triclinic Ge$_{3}$O$_{12}$SiZn$_{4}$ (space group P-1)
functional: r2SCAN
V/N: 9.1 Å^3/atom

rhombohedral Mn$_{3}$Sn$_{2}$ (space group R-3m)
functional: PBEsol
remark: not the ground state
V/N: 15.4 Å^3/atom

orthorhombic Nb$_{4}$S$_{16}$TaW$_{2}$Zr (space group Amm2)
functional: rev-vdW-DF2
V/N: 19.4 Å^3/atom

trigonal BiS$_{18}$Sb$_{3}$Si$_{6}$ (space group P3)
functional: r2SCAN
V/N: 26.8 Å^3/atom

hexagonal CrMoN$_{4}$W$_{2}$ (space group P-6m2)
functional: r2SCAN
V/N: 9.6 Å^3/atom

monoclinic AsGa$_{2}$In$_{8}$P$_{3}$Sb$_{6}$ (space group Pm)
functional: PBEsol
V/N: 29.9 Å^3/atom

Bi2LiK2RbCs2 (space group R3m, #160)
functional: PBEsol
V/N: 41.9 Å^3/atom

BiSbSeTe2 (space group P2/m)
functional: PET-OMAD-S+D3(BJ) (machine-learned potential)
V/N: 28.9 Å^3/atom

trigonal Al$_{4}$Cu$_{2}$Ni$_{3}$Pt (space group P3m1)
functional: PBEsol
V/N: 13.6 Å^3/atom

orthorhombic Al$_{2}$Co$_{6}$Fe$_{3}$In (space group Immm)
functional: r²SCAN+rVV10
V/N: 11.8 Å^3/atom

tetragonal BrClIn$_{2}$O$_{8}$Sb$_{4}$ (space group I4/mmm)
functional: PBEsol
V/N: 15.1 Å^3/atom

Ca2B2SiO7 (space group P-421m)
functional: r2SCAN
V/N: 10.1 Å^3/atom
measured: volume = 10.19 Å³/atom (diffraction)

tetragonal AuInNi$_{2}$ (space group I-4m2)
functional: MACE-MPA-0 (machine-learned potential)
V/N: 14.8 Å^3/atom

trigonal CaO$_{6}$SeSn (space group P312)
functional: MACE-MPA-0 (machine-learned potential)
V/N: 13.2 Å^3/atom

CaZnGa3 (space group I-4m2)
functional: PET-OMAD-S (machine-learned potential)
V/N: 18.8 Å^3/atom

trigonal Cu$_{2}$MgO$_{6}$Zn$_{3}$ (space group P31m)
functional: r2SCAN
V/N: 11.7 Å^3/atom